DFT results

Task: estimate the PBE+D3(BJ) result for Ge2CO2 in No. 119.
Answer: atomic volume 12.2 Å³ per atom

Task: estimate the ADP (force field) result for hcp Cu in P63/mmc (+2.4% biaxial strain in the (11-20) plane).
Answer: atomic volume 12.1 Å³ per atom
Experimentally, unstrained Cu (Fm-3m) has a volume of 11.60 Å³/atom (diffraction).

Task: estimate the Tersoff (force field) result for SiO2 in No. 33 (uniaxial strain ε = -2.25% along [001]).
Answer: atomic volume 15.6 Å³ per atom
When unstrained SiO2 (P3221) is measured, the volume is 12.55 Å³/atom (diffraction).

Q: What does MACE-MPA-0+D3(BJ) (machine-learned potential) give for ordered PbZr0.5Ti0.5O3 in No. 160?
A: The atomic volume is 13.7 Å³ per atom.

Task: estimate the DFT (r2SCAN) result for BaY2Ta2O9 in No. 139 (under 4 GPa pressure).
Answer: atomic volume 13.3 Å³ per atom

Task: estimate the MACE-MPA-0 (machine-learned potential) result for PbGeSi10 in Cm.
Answer: atomic volume 22.1 Å³ per atom

Task: estimate the DFT (PBEsol) result for FeRhNiAl in No. 47.
Answer: atomic volume 12.3 Å³ per atom

Task: estimate the PET-OMat-S (machine-learned potential) result for LaCeBr6 in No. 174 (uniaxial strain ε = -1% along [11-20]).
Answer: atomic volume 31.9 Å³ per atom

Q: What does MACE-MPA-0 (machine-learned potential) give for AlCNi3 in No. 221 (-0.75% isotropic strain within the (001) plane)?
A: The atomic volume is 10.6 Å³ per atom.

Task: estimate the DFT (PBE) result for ordered Mg0.25Zn0.75O in No. 8.
Answer: atomic volume 12.3 Å³ per atom

Q: What does PET-MAD-S 1.6 (machine-learned potential) give for Y2Sc4InN7 in No. 160?
A: The atomic volume is 12.4 Å³ per atom.

Q: What does PET-MAD-S 1.6 (machine-learned potential) give for HfTi2NbN4 in No. 99 (-1.5% isotropic strain within the (100) plane)?
A: The atomic volume is 10.3 Å³ per atom.

Task: estimate the PBE+U result for CuSe in No. 131.
Answer: atomic volume 21.8 Å³ per atom
Measurements on CuSe (P63/mmc) find a volume of 19.31 Å³/atom (diffraction).

Q: What does PET-MAD-S 1.6 (machine-learned potential) give for baddeleyite-type NbNO in P21/c (+3% uniaxial strain along [001])?
A: The atomic volume is 10.9 Å³ per atom.
In experiments on unstrained NbNO (P21/c), the volume is 10.65 Å³/atom (diffraction).

Task: estimate the DFT (PBEsol) result for TiNbCo4 in F-43m (-1.5% biaxial strain in the (110) plane).
Answer: atomic volume 11.7 Å³ per atom

Task: estimate the optB88-vdW result for zinc-blende FeN.
Answer: atomic volume 9.5 Å³ per atom
When it is measured, the volume is 9.99 Å³/atom (diffraction).

Task: estimate the PET-OMat-S (machine-learned potential) result for HfWO5 in No. 31 (uniaxial strain ε = -2.4% along [100]).
Answer: atomic volume 14.4 Å³ per atom

Q: What does DFT (PBEsol) give for wurtzite Si0.5Ge0.5?
A: The atomic volume is 21.2 Å³ per atom.

Task: estimate the DFT (PBEsol) result for HfZr2NbO8 in P-4m2 (+1.5% biaxial strain in the (110) plane).
Answer: atomic volume 11.1 Å³ per atom

Task: estimate the MACE-MPA-0 (machine-learned potential) result for IrPtSi2 in P21/m (+1% biaxial strain in the (010) plane).
Answer: atomic volume 15.0 Å³ per atom

Q: What does MACE-MPA-0 (machine-learned potential) give for Ga5As3Sb2 in Cm?
A: The atomic volume is 26.0 Å³ per atom.

Q: What does MACE-MPA-0 (machine-learned potential) give for V3WC4 in No. 221?
A: The atomic volume is 9.4 Å³ per atom.

Task: estimate the DFT (LDA) result for ordered In0.75Ga0.25N in No. 156.
Answer: atomic volume 14.3 Å³ per atom

Q: What does MACE-MPA-0 (machine-learned potential) give for HfTi3O8 in I-42m?
A: The atomic volume is 10.6 Å³ per atom.

Q: What does DFT (PBE) give for CsCu3S2 in No. 164?
A: The atomic volume is 28.6 Å³ per atom.

Q: What does DFT (r2SCAN) give for ZnSnO3 in Pnma?
A: The atomic volume is 11.0 Å³ per atom.

Q: What does DFT (PBEsol) give for Ni2Cu in No. 139?
A: The atomic volume is 12.7 Å³ per atom.

Task: estimate the PET-OMat-S (machine-learned potential) result for MnCoPt4Al2 in No. 166 (under 10 GPa pressure).
Answer: atomic volume 13.7 Å³ per atom

Q: What does DFT (PBEsol) give for ordered KTa0.5Nb0.5O3 in No. 160 (under 4 GPa pressure)?
A: The atomic volume is 12.4 Å³ per atom.

Q: What does Tersoff (force field) give for ordered Si0.125Ge0.875 in No. 38 (uniaxial strain ε = -1% along [010])?
A: The atomic volume is 22.1 Å³ per atom.

Task: estimate the MACE-MPA-0 (machine-learned potential) result for TiHfCN in No. 6 (uniaxial strain ε = +0.8% along [001]).
Answer: atomic volume 11.1 Å³ per atom

Task: estimate the PBE+D3(BJ) result for NaI in No. 65.
Answer: atomic volume 33.1 Å³ per atom
When NaI (Fm-3m) is measured, the volume is 33.90 Å³/atom (diffraction).